NaBC4O8 (Cmcm): calculated and measured properties

Volume
- calculated, r2SCAN meta-GGA: 11.58 Å³/atom
- measured: 11.74 Å³/atom (295 K, diffraction)